DFT results

At the HSE level, a neutral Ba-site vacancy (V_Ba) in tetragonal barium copper bismuth arsenide (BaCuBiAs) in P4/nmm (calculated in a cell of 32 atoms) shows a mean density of states in a window of roughly ±0.4 eV centred on E_F of 0.443 states/eV per atom.
At the DFT-LDA level, Y3SnC in R-3m shows a mean density of states in a window of roughly ±0.4 eV centred on E_F of 0.422 states/eV per atom.
According to HSE, Mo4C3 in R3m (remark: doubtful: the average over energy may be far from the value at the Fermi level itself, and can even change the other way) has a mean density of states in a window of roughly ±0.4 eV centred on E_F of 0.429 states/eV per atom.
According to GW (G₀W₀@r2SCAN), the (101̄0) surface plane of hexagonal strontium monotelluride (SrTe) in P6₃/mmc (film 15.9 angstroms in thickness) has a calculated direct band gap of 3.485 eV. Experimentally, bulk SrTe (Fm-3m) has a smallest direct gap of 3.6 eV (optical spectroscopy).
At the r²SCAN level, P replacing Se (P_Se) (next to 2 Ta and 1 W) in triclinic TaWS₃Se in P1 (sublattice concentration 1/4) shows a mean density of states in a window of roughly ±0.4 eV centred on E_F of 0.421 states/eV per atom.
At the AM05 level, Ta replacing Nb (Ta_Nb) in hexagonal yttrium niobium nitride (YNbN₂) in P6₃/mmc (sublattice concentration 1/8) (remark: doubtful: it includes the strain energy of another functional's geometry) shows a ΔE_sub of -0.13 eV.
At the r²SCAN level, S replacing Se (S_Se) (6-fold site) in monoclinic Y₄Se₃O₂ in C2/m (sublattice concentration 1/9) shows a ΔE_sub of -0.66 eV.
At the r²SCAN level, the (0001) surface plane of hexagonal molybdenum digermanide (MoGe₂) in P6₂22 (film 9.0 angstroms in thickness) shows a vacuum work function of 4.29 eV.
According to LAK, monoclinic KIrTeSe in C2/m has a harmonic mean of the directional hole effective masses of 1.001 mₑ.
At the GGA-PBEsol level, a neutral As interstitial in SrAuAs in P-6m2 (36-atom cell) shows a maximum host-atom displacement Δr_max of 0.946 Å.
According to DFT-LDA, the (100) surface of CdZn2SSe2 in I-4m2 (10.0 Å film) (remark: doubtful: it includes the strain energy of another functional's geometry) has a surface energy γ of 0.58 J/m2.
According to HSE, a neutral Co vacancy in CoAl3 in Cmcm (24-atom cell, Al-rich) (remark: doubtful: it includes the strain energy of another functional's geometry) has a formation energy of 0.49 eV.
According to HSE, tetragonal lanthanum gallium chloride (La₃Ga₄Cl) in I4/mcm has a mean density of states in a window of roughly ±0.4 eV centred on E_F of 0.279 states/eV per atom.
According to r²SCAN, the (10-11) surface of Ti6WO12 in R-3 (11.3 Å film) has a vacuum work function of 4.43 eV.
At the r²SCAN level, Hg replacing Al (Hg_Al) (7-fold site) in monoclinic intermetallic Sr₃Au₂Al₇ in C2/m (sublattice concentration 1/21) shows a mean density of states in a window of roughly ±0.4 eV centred on E_F of 0.395 states/eV per atom.
At the r2SCAN+SOC level, the (110) surface of La2ScAg in P4mm (15.1 Å film) shows a vacuum work function of 2.95 eV.
According to HSE, tetragonal europium ruthenium arsenide (EuRu₂As₂) in I4/mmm has a calculated energy gap of 0.00 eV.
At the MACE-MPA-0 (machine-learned potential) level, orthorhombic potassium palladium hydride (KPdH) in Cmcm shows an atomic volume of 22.9 Å³ per atom.
According to HSE, Te replacing I (Te_I) in monoclinic RbGeBr₂I in P2₁/m (sublattice concentration 1/6) (remark: doubtful: the cells may differ in a second way, such as a distortion that only some of them made, so their differences needn't come from the stated change) has a calculated maximum bandgap in the neighbourhood of the Fermi energy of 1.527 eV.
At the HSE level, Sn substituting for Al (next to 4 As) in Ga5Al2As6Sb in R3m (1 in 6) (remark: doubtful) shows a calculated maximum bandgap in the neighbourhood of the Fermi energy of 0.354 eV.
According to PBEsol+DMFT, orthorhombic intermetallic FeCo₁₀Ni in Pmm2 has a maximum PM-phase persistent d-shell moment of 1.444 μB, a largest instantaneous d-shell magnetic moment of 2.240 μB and a quasiparticle mass renormalization of 2.093.
According to SOGGA, the (11-20) surface of Ru2PtNi in R3m (5.3 Å film) (remark: doubtful: it includes the strain energy of another functional's geometry) has a surface energy γ of 2.98 J/m2.
According to PBE0, Zr replacing Hf (Zr_Hf) in monoclinic hafnium iodide (HfI₄) in P2/c (with 25% zirconium) has a calculated maximum bandgap in the neighbourhood of the Fermi energy of 3.654 eV and a calculated energy gap between occupied and unoccupied states of 3.654 eV.
According to r²SCAN, the (110) surface plane of tetragonal ordered Hf₀.₂₅Zr₀.₅Ti₀.₂₅N in P4mm (film 9.0 angstroms in thickness) has a calculated energy gap of 0.00 eV.
According to HSE12s, trigonal dimanganese nitride (Mn₂N) in P3̄1m has a highest spin magnetic moment among all atomic sites of 3.262 μB. In experiments on Mn2N (orthorhombic, Pbcn), the ordered moment is 1.6 μB (for Mn, 120 K).
According to HSE, cubic rhodium aluminum boride (Rh₆Al₂B) in Fm3̄m has a calculated energy gap of 0.00 eV.
At the GGA-PBEsol level, a neutral S-site vacancy (V_S) (site 3 of 3) in monoclinic zirconium nickel sulfide (Zr₄NiS₈) in C2/m (26-atom cell, chemical potentials of the pure elements) shows a formation energy of 3.33 eV.
At the GGA-PBEsol level, Zn replacing Al (Zn_Al) in orthorhombic intermetallic BaMg₅Al₂ in Immm (sublattice concentration 1/16) shows a mean density of states in a window of roughly ±0.4 eV centred on E_F of 0.445 states/eV per atom.
According to HSE, Ag replacing Zn (Ag_Zn) (9-fold site) in hexagonal intermetallic Pt₂Zn₃Sn₂ in P6₃/mmc (sublattice concentration 1/18) (remark: doubtful: it includes the strain energy of another functional's geometry) has a ΔE_sub of 0.91 eV.
According to r²SCAN, the (112̄0) surface plane of trigonal dihafnium sulfide (Hf₂S) in P3̄m1 (film 5.1 angstroms in thickness) has a surface energy γ of 1.81 J/m2.
According to GGA-PBEsol, orthorhombic lutetium scandium hafnium nitride (Lu₅ScHf₂N₈) in Immm has an E_f of -2.02 eV atom⁻¹.
According to r²SCAN, orthorhombic titanium nickel phosphide (TiNiP) in Pnma has an E_f of -1.14 eV atom⁻¹.